{"compound": "Na3FeSc2Ir2O9", "space_group": "P6_3/mmc, #194", "method": "r²SCAN", "largest atomic moment [μB]": 3.60, "magnetisation [T]": 0.00, "lead of parallel spins over the best other order [meV per magnetic atom]": -330}
{"compound": "TiNb2O4", "space_group": "P1, #1", "method": "r2SCAN+U", "largest atomic moment [μB]": 0.62, "size of the spin polarisation at Fermi level [%]": 1, "lead of parallel spins over the best other order [meV per magnetic atom]": -41}
{"compound": "Cr2GaGe", "space_group": "I4/mcm", "method": "r²SCAN", "largest atomic moment [μB]": 3.28, "magnetisation [T]": 0.00, "size of the spin polarisation at Fermi level [%]": 0.00, "lead of parallel spins over the best other order [meV per magnetic atom]": -234}
{"compound": "TaCo3B2", "space_group": "P6_3/mmc, #194", "method": "r²SCAN", "remark": "the magnetic order is undecided", "largest atomic moment [μB]": 0.75, "magnetisation [T]": 0.12, "size of the spin polarisation at Fermi level [%]": 22, "lead of parallel spins over the best other order [meV per magnetic atom]": 3}
{"compound": "Mn3As", "space_group": "P4/nmm, #129", "method": "r2SCAN+rVV10", "remark": "the magnetic order is undecided", "largest atomic moment [μB]": 3.97, "magnetisation [T]": 0.00, "size of the spin polarisation at Fermi level [%]": 0.00, "lead of parallel spins over the best other order [meV per magnetic atom]": -170}
{"compound": "CaFe2ScN3", "space_group": "Pmmm, #47", "method": "r²SCAN", "largest atomic moment [μB]": 2.58, "magnetisation [T]": 0.00, "size of the spin polarisation at Fermi level [%]": 0.00, "lead of parallel spins over the best other order [meV per magnetic atom]": -245}
{"compound": "NiPtGeO5", "space_group": "P-1, #2", "method": "r2SCAN+U", "largest atomic moment [μB]": 1.68, "magnetisation [T]": 0.00, "lead of parallel spins over the best other order [meV per magnetic atom]": -3}
{"compound": "FeBSe3", "space_group": "P-1, #2", "method": "r2SCAN+rVV10", "largest atomic moment [μB]": 3.09, "magnetisation [T]": 0.00, "lead of parallel spins over the best other order [meV per magnetic atom]": -262}
{"compound": "Gd2SnO5", "space_group": "Pbam", "method": "r2SCAN+rVV10", "largest atomic moment [μB]": 6.86, "magnetisation [T]": 0.00, "lead of parallel spins over the best other order [meV per magnetic atom]": -3}
{"compound": "Fe2Co2B", "space_group": "Pmmn, #59", "method": "r²SCAN", "remark": "the magnetic order is undecided", "largest atomic moment [μB]": 3.11, "magnetisation [T]": 1.78, "size of the spin polarisation at Fermi level [%]": 14, "lead of parallel spins over the best other order [meV per magnetic atom]": -3, "expt.": "Fe2Co2B (amorphous): saturation magnetisation = 1.499 T"}
{"compound": "PtAu2CrO6", "space_group": "Cmmm", "method": "r2SCAN+U", "largest atomic moment [μB]": 1.22, "magnetisation [T]": 0.06, "size of the spin polarisation at Fermi level [%]": 15, "lead of parallel spins over the best other order [meV per magnetic atom]": 5}
{"compound": "schafarzikite (FeSb2O4)", "method": "r2SCAN+U+rVV10", "largest atomic moment [μB]": 3.46, "magnetisation [T]": 0.00, "lead of parallel spins over the best other order [meV per magnetic atom]": -17, "expt.": "ordered moment = 3.8 μB (for Fe, 4.2 K)"}
{"compound": "K3OsNb2O9", "space_group": "Cmcm", "method": "r²SCAN", "largest atomic moment [μB]": 1.14, "magnetisation [T]": 0.00, "lead of parallel spins over the best other order [meV per magnetic atom]": -182}
{"compound": "BiCoGaO6", "space_group": "P2_1, #4", "method": "r2SCAN+U+rVV10", "remark": "the magnetic order is undecided", "largest atomic moment [μB]": 0.58, "magnetisation [T]": 0.05}
{"compound": "MnFeO3", "space_group": "Ibca, #73", "method": "r2SCAN+U", "remark": "the magnetic order is undecided", "largest atomic moment [μB]": 3.98, "magnetisation [T]": 0.00, "lead of parallel spins over the best other order [meV per magnetic atom]": -71}
{"compound": "Li36Ni9Ge2O31", "space_group": "C2, #5", "method": "r2SCAN+U", "remark": "the magnetic order is undecided", "largest atomic moment [μB]": 1.69, "magnetisation [T]": 0.10, "lead of parallel spins over the best other order [meV per magnetic atom]": -1}
{"compound": "Y2CoVN4", "space_group": "P2_1/c, #14", "method": "r²SCAN", "largest atomic moment [μB]": 1.86, "magnetisation [T]": 0.24, "size of the spin polarisation at Fermi level [%]": 66, "lead of parallel spins over the best other order [meV per magnetic atom]": 25}
{"compound": "MgMo3O6", "space_group": "C2", "method": "r2SCAN+U", "largest atomic moment [μB]": 1.64, "magnetisation [T]": 0.20}
{"compound": "CoInSn2", "space_group": "I4/mmm, #139", "method": "r²SCAN", "largest atomic moment [μB]": 1.13, "magnetisation [T]": 0.00, "size of the spin polarisation at Fermi level [%]": 0.00, "lead of parallel spins over the best other order [meV per magnetic atom]": -52}
{"compound": "CaFeO3", "space_group": "Pnma, #62", "method": "r²SCAN", "largest atomic moment [μB]": 3.44, "magnetisation [T]": 0.00, "lead of parallel spins over the best other order [meV per magnetic atom]": -6, "expt.": "ordered moment = 3.5 μB (for Fe, the larger of two Fe moments, in a spiral model, at 15 K, by neutron diffraction, on a powder)"}
{"compound": "KCr3Si2O9", "space_group": "P6_3/mmc, #194", "method": "r²SCAN", "largest atomic moment [μB]": 2.32, "magnetisation [T]": 0.00, "lead of parallel spins over the best other order [meV per magnetic atom]": -51.9}
{"compound": "Ga2V4S7", "space_group": "C2/m", "method": "r²SCAN", "largest atomic moment [μB]": 2.32, "magnetisation [T]": 0.00, "lead of parallel spins over the best other order [meV per magnetic atom]": -233}
{"compound": "Sr3WCr2MnCu2", "space_group": "P-3m1, #164", "method": "r²SCAN", "largest atomic moment [μB]": 2.95, "magnetisation [T]": 0.00, "size of the spin polarisation at Fermi level [%]": 0.00}
{"compound": "Cr2SnO5", "space_group": "Cmcm", "method": "r2SCAN+U+rVV10", "largest atomic moment [μB]": 2.38, "magnetisation [T]": 0.00, "lead of parallel spins over the best other order [meV per magnetic atom]": -3}
{"compound": "MnGeS3", "space_group": "C222_1, #20", "method": "r2SCAN+rVV10", "largest atomic moment [μB]": 4.09, "magnetisation [T]": 0.00, "lead of parallel spins over the best other order [meV per magnetic atom]": -108}
{"compound": "Ti3Mn2H2", "space_group": "I4/mmm, #139", "method": "PBEsol", "remark": "the magnetic order is undecided", "largest atomic moment [μB]": 0.49, "magnetisation [T]": 0.10, "size of the spin polarisation at Fermi level [%]": 36, "lead of parallel spins over the best other order [meV per magnetic atom]": 0.0}
{"compound": "ScHfSi", "space_group": "Pmc2_1, #26", "method": "r²SCAN", "remark": "the magnetic order is undecided", "largest atomic moment [μB]": 0.08, "magnetisation [T]": 0.02, "size of the spin polarisation at Fermi level [%]": 4, "lead of parallel spins over the best other order [meV per magnetic atom]": 1}
{"compound": "rock-salt MnN", "space_group": "Fm-3m", "method": "r²SCAN", "largest atomic moment [μB]": 3.30, "magnetisation [T]": 0.00, "size of the spin polarisation at Fermi level [%]": 0.00, "lead of parallel spins over the best other order [meV per magnetic atom]": -121.2, "expt.": "MnN (theta-MnN, tetragonally distorted NaCl type, I4/mmm): ordered moment = 3.3 μB (for Mn, 300 K, neutron powder diffraction)"}
{"compound": "La2BiNiO6", "space_group": "P-1", "method": "r2SCAN+U+rVV10", "largest atomic moment [μB]": 1.67, "magnetisation [T]": 0.00, "lead of parallel spins over the best other order [meV per magnetic atom]": -4.1}
{"compound": "NbVN2", "space_group": "P6_3/mmc, #194", "method": "r²SCAN", "remark": "the magnetic order is undecided", "largest atomic moment [μB]": 1.42, "magnetisation [T]": 0.00, "size of the spin polarisation at Fermi level [%]": 0.00}
{"compound": "Li2Mn3Al3B16", "space_group": "P6/mmm", "method": "r²SCAN", "largest atomic moment [μB]": 3.19, "magnetisation [T]": 0.00, "size of the spin polarisation at Fermi level [%]": 0.00, "lead of parallel spins over the best other order [meV per magnetic atom]": -40}
{"compound": "RuIrTeO6", "space_group": "P21", "method": "r2SCAN+rVV10", "largest atomic moment [μB]": 0.85, "magnetisation [T]": 0.00, "size of the spin polarisation at Fermi level [%]": 0.00}